Calculated properties

Q: What does HSE give for ZrTiRu2Rh2Al2 (space group R-3m)?
A: The volume is 14.4 Å3/atom.

Task: estimate the r²SCAN result for Y₄P₂S (space group R-3m).
Answer: volume 24.6 Å3/atom

Q: What does r²SCANh give for SrZn(CN₂)₂ (space group Ccce)?
A: The volume is 12.8 Å3/atom.

Task: estimate the r²SCAN+rVV10 result for Bi7Te10I (space group P3m1).
Answer: volume 35.6 Å3/atom

Task: estimate the r²SCAN result for CsPt₉CuSiAs₂ (space group Amm2).
Answer: volume 18.3 Å3/atom

Task: estimate the r²SCAN+rVV10 result for ordered Mg₀.₂₅Cd₀.₇₅Sb₀.₅As₁.₅ (space group P1).
Answer: volume 26.0 Å3/atom

Task: estimate the r²SCAN result for YSc₂Zr (space group R-3m).
Answer: volume 26.4 Å3/atom

Task: estimate the r²SCAN result for Li₅Sc₄TaIr₄HgSn₅ (space group I-4).
Answer: volume 17.0 Å3/atom

Q: What does r²SCAN give for IrBe₅ (space group F-43m)?
A: The volume is 8.7 Å3/atom.

Task: estimate the r²SCAN result for Sc₃HfSi₄O₁₃N (space group C2/m).
Answer: volume 11.6 Å3/atom

Q: What does r²SCAN give for K2PdC2 (space group P-3m1)?
A: The volume is 23.8 Å3/atom.

Task: estimate the r²SCAN+U result for TaVO4 (space group Pmm2).
Answer: volume 11.1 Å3/atom

Task: estimate the r²SCAN result for LiAlSi7As2 (space group P3m1).
Answer: volume 20.9 Å3/atom

Task: estimate the r²SCAN+rVV10 result for Hf₂Te₃ (space group R-3).
Answer: volume 27.6 Å3/atom

Q: What does r²SCAN give for CaCuAl4As2 (space group R-3m)?
A: The volume is 19.3 Å3/atom.

Q: What does r²SCAN give for Cu3Ag3Sn4Si6P12 (space group R3m)?
A: The volume is 19.1 Å3/atom.

Q: What does r²SCAN+U give for Na₅Mn₂GaF₁₂ (space group P-1)?
A: The volume is 12.4 Å3/atom.

Q: What does HSE give for diamond cubic Si (space group Fd-3m)?
A: The volume is 20.1 Å3/atom.
In experiments on it, the volume is 20.02 Å³/atom (diffraction).

Q: What does r²SCAN+rVV10 give for In₄O₆F (space group P-43m)?
A: The volume is 12.5 Å3/atom.

Task: estimate the r²SCAN result for CoNi₅H₃ (space group P31m).
Answer: volume 7.7 Å3/atom

Q: What does PBE0 give for Be₂GeO₄ (space group I-42d)?
A: The volume is 8.6 Å3/atom.

Q: What does r²SCAN give for K2InGaS4 (space group C2/c)?
A: The volume is 26.7 Å3/atom.

Task: estimate the r²SCAN result for tricobalt phosphide (space group P4/nmm).
Answer: volume 11.1 Å3/atom

Task: estimate the r²SCAN result for CaY₂Se₃ (space group P-3m1).
Answer: volume 24.6 Å3/atom